formula & space group & case & lab value & functional & remark & result \\
\hline
4H-SiC & - & ε$_{biax}$ = +2.25% in the (0001) plane & - & vdW-DF-C09 & - & elastic strain energy 18.72 meV/atom; mean in-plane stress (negative in compression) 12.01 GPa \\
low cristobalite (SiO$_{2}$) & - & - & volume 14.35 Å³/atom (diffraction) & PET-OMAD-S (machine-learned potential) & - & atomic volume 15 Å³/atom \\
Ge$_{2}$STe & Cm, monoclinic & -3% [010] uniaxial strain & - & GW (G0W0 from PBEsol) & - & calculated lowest direct band-gap energy E$_{dir}$ 0.505 eV \\
Pb$_{3}$ZrTi$_{2}$O$_{9}$ & Pm, monoclinic & ε$_{biax}$ = +2.25% in the (001) plane, all other strains zero & - & revPBE & doubtful & hole effective mass m$_{h}$* harmonically averaged over directions 0.607 mₑ \\
HfWCSi & R3m, rhombohedral & - & - & DFT (PBEsol) & - & E$_{f}$ -0.4 eV/atom \\
CoNi & Imma & - & - & MACE-MPA-0 (machine-learned potential) & - & energy relative to the R$\bar{3}$m ordering -1.870 meV/atom \\
SnC & P6$_{3}$mc, hexagonal & - & - & HSE06@PBE & - & calculated lowest direct band-gap energy E$_{dir}$ 1.387 eV \\
LiAlCl4 & P-42c & - & - & DFT (PBEsol) & - & E$_{f}$ -1.7 eV/atom \\
orthorhombic ZnGeN2 & Pna21 & +3% biaxial strain in the (001) plane & - & PET-OMAD-S (machine-learned potential) & - & elastic strain energy 23.16 meV/atom; mean in-plane stress (negative in compression) 10.37 GPa \\
MnFe2Ni9 & P-3m1 & +3% uniaxial strain along [11-20], other dimensions held & - & DFT (PBEsol) & - & average distance from each atom to its closest neighbor 2.467 Å; minimum distance from Ni to its nearest neighbors 2.457 Å; longest Ni bond length in the first coordination shell 2.565 Å \\
YScGaN$_{3}$ & Imm2, orthorhombic & - & - & rSCAN & doubtful: it includes the strain energy of another functional's geometry & E$_{f}$ -1.3 eV/atom \\
famatinite (Cu$_{3}$SbS$_{4}$) & - & - & - & TPSS & - & electronic DOS in a window of about ±0.2 eV centered on the Fermi energy 0.175 states/eV per atom \\
MgAl2ZrO6 & Pmma & Pmma order with 33% unlike pairs & - & DFT (PBEsol) & - & E$_{f}$ -3.1 eV/atom \\
GeBiSb$_{3}$Te$_{7}$ & P3m1, trigonal & ε$_{biax}$ = +1.5% in the (0001) plane & - & rev-vdW-DF2 & - & elastic strain energy 2.977 meV/atom; mean in-plane stress (negative in compression) 0.986 GPa \\
Fe$_{7}$CoMnNi$_{5}$ & P4mm, tetragonal & - & - & DFT (PBEsol) & doubtful & E$_{f}$ 0.0 eV/atom \\
CuCrHfSe$_{4}$ & P2/m, monoclinic & - & - & DFT (PBEsol) & - & E$_{f}$ -0.7 eV/atom \\